First-principles data

Cs6OBr4 in R-3c was studied in rev-vdW-DF2, where its calculated band gap equals 1.89 eV.

Measurements on InN (P63mc) find a band gap of 0.7 eV (photoluminescence). w-indium(III) nitride was studied in HSEsol, where its calculated band gap equals 0.69 eV.

Within DFT (LDA), RuPdIrSi6 in No. 156 is found to have a calculated band gap of 0.00 eV.

Ca3SbN in No. 221 was studied in GLLB-SC, where its calculated band gap equals 1.63 eV.

Within HSEsol, ordered Zr0.75Ti0.25O2 in No. 25 is found to have a calculated band gap of 4.27 eV.

ordered Sn0.25Si0.75 in No. 115 was studied in HSE06@PBE, where its calculated band gap equals 0.74 eV.

Pb2AlBiO6 in No. 225 was studied in HSE06@PBE, where its calculated band gap equals 1.69 eV.

Within PBE0@PBE, Al3SbAs2O12 in C2 is found to have a calculated band gap of 5.78 eV.